At the DFT-PBEsol level, CuAlW2O8 (copper aluminum tungsten oxide) [P2] shows a theoretical band-gap energy of 0.78 eV.
According to MACE-MPA-0 (machine-learned potential), In7GaAs8 (indium gallium arsenide) [Pm] (-2.25% biaxial strain in the (001) plane) has a strain energy of 10.04 meV per atom and an average of the two in-plane principal stresses (tension taken as positive) of -2.538 GPa.
According to SevenNet-l3i5 (machine-learned potential), ZrMoO5 (zirconium molybdenum oxide) [I4mm] (at 8 GPa) has a volume of 18.8 Å³/atom.
According to rigid-ion Morse (force field), O4SiSn [P-3m1] (remark: without LO-TO splitting) has an ω_max(Γ) of 1100 cm-1.
At the DFT-PBEsol level, AlTaO4 [C2/m] shows a volume of 11.8 Å³/atom. Measurements on it find a volume of 11.73 Å³/atom (diffraction).
According to DFT-PBEsol, Al4NSb3 [P-4m2] has a volume of 22.7 Å³/atom.
At the MACE-MPA-0 (machine-learned potential) level, CdO6Si2Zn [R3] shows a bulk modulus of 105 GPa.
According to vdW-DF-C09, CoPt2NiGe4 (cobalt platinum nickel germanide) [Pm] has a volume of 14.8 Å³/atom.